Computed values

compound; space group; system; functional; bulk modulus [GPa]; measured
α-tungsten monoboride; I41/amd, #141; -; HSE06+D3; 397; bulk modulus 381 GPa (powder, radial X-ray diffraction in a diamond anvil cell to 36 GPa)
delafossite palladium cobalt oxide; -; -; r2SCAN+U; 228; bulk modulus 224 GPa (3-layer polytype, powder, high-pressure XRD to 10 GPa)
triclinic cupric tungstate; -; -; MS2, Reuss's bound, as under hydrostatic pressure; 73; bulk modulus 139 GPa (triclinic cuproscheelite, high-pressure powder x-ray diffraction)
rock-salt NbC; Fm-3m; -; vdW-DF3-opt2; 311; bulk modulus 311 GPa (NaCl type)
orthorhombic Co2O5Sr2; Ima2, #46; -; r2SCAN+U, Reuss's bound at 300 K; 97; -
rock-salt LaTe; Fm-3m; -; HSEsol; 65; bulk modulus 60.6 GPa
tetragonal Fe2As (diiron arsenide); P4/nmm, #129; -; PBEsol; 172; bulk modulus 168.6 GPa (high-pressure synchrotron X-ray diffraction)
rhombohedral tetraboron carbide; -; -; RPBE; 218; bulk modulus 254 GPa (rhombohedral, 298 K)
α-BIBO; -; -; SCAN, Reuss's bound, as under hydrostatic pressure; 29; bulk modulus 38 GPa (high-pressure powder XRD)
α-Sn; Fd-3m; -; r2SCAN0; 48; bulk modulus 42.6 GPa (α (diamond cubic))
β-gallium monosulfide; P63/mmc, #194; -; r2SCANh; 26; bulk modulus 37 GPa
rock salt barium monosulfide; Fm-3m, #225; -; PET-OMAD, Reuss's bound at 300 K, on a structure that the potential relaxed and DFT didn't; 42; bulk modulus 55.1 GPa (diamond-anvil powder XRD)
InSb (indium monoantimonide); -; -; revPBE+D3; 43; bulk modulus 46.5 GPa (zincblende, ultrasonic)
rhombohedral K2Mg(CO3)2 (dipotassium magnesium dicarbonate); R-3m, #166; -; r2SCAN+rVV10, Reuss's bound, as under hydrostatic pressure; 60; bulk modulus 57 GPa (single crystal, synchrotron single-crystal XRD in a diamond-anvil cell)
stolzite (lead tungsten oxide); -; at the r2SCAN geometry; RPA; 74; bulk modulus 64 GPa (scheelite type, 298 K, K' fixed at 4)
orthorhombic lanthanum gallium oxide; -; -; PBEsol, Reuss's bound at 300 K, on the crystal relaxed again in that; 164; bulk modulus 165 GPa (second-order Birch-Murnaghan fit to published V-P data)
monoclinic V6O13 (hexavanadium tridecaoxide); C2/m, #12; -; r2SCAN+rVV10; 192; -
hexagonal tantalum diboride; -; -; PET-OMat, Reuss's bound at 300 K, on a structure that the potential relaxed and DFT didn't; 273; bulk modulus 336.3 GPa (AlB2-type hexagonal, powder, equation of state from high-pressure X-ray diffraction)
MnP-type chromium monoarsenide; -; -; PBEsol; 108; -
Cs2W3O9(TeO3); P63; -; LDA, Reuss's bound, as under hydrostatic pressure; 58; -
cubic PtAs2 (platinum diarsenide); Pa-3, #205; -; BEEF-vdW; 120; bulk modulus 220 GPa (high-pressure equation of state)
dimorphite (tetraarsenic trisulfide); -; -; SCAN; 7; bulk modulus 17 GPa (β, 298 K, isothermal)
MnP-type NiSi; Pnma; -; r2SCANh; 188; bulk modulus 165 GPa (powder, 300 K, synchrotron X-ray diffraction in a diamond anvil cell)
tetragonal titanium dodecaberyllide; -; -; vdW-DF3-opt2; 129; bulk modulus 136 GPa (ceramic, ultrasonic velocity)
orthorhombic BaMnF4 (barium manganese tetrafluoride); Cmc21, #36; -; r2SCAN+rVV10; 58; -
Pd (palladium); -; -; vdW-DF3-opt2; 183; bulk modulus 189 GPa (fcc)
diopside (calcium magnesium disilicate); C2/c, #15; -; revTPSS; 108; bulk modulus 114 GPa (298 K, adiabatic)
B2 NiAl; Pm-3m; -; PBEsol; 174; bulk modulus 166 GPa
BaV2O6·H2O; P212121; -; optB88-vdW; 36; -
monoclinic zinc tungsten oxide; -; -; MS2; 158; bulk modulus 145 GPa (wolframite, powder, high-pressure x-ray diffraction)
AlN3Ti4 MAX phase; -; -; PBE0; 226; bulk modulus 185 GPa (sound velocities)
C14 Cr2Ti; P63/mmc, #194; -; r2SCAN+D3; 218; bulk modulus 159 GPa (C14)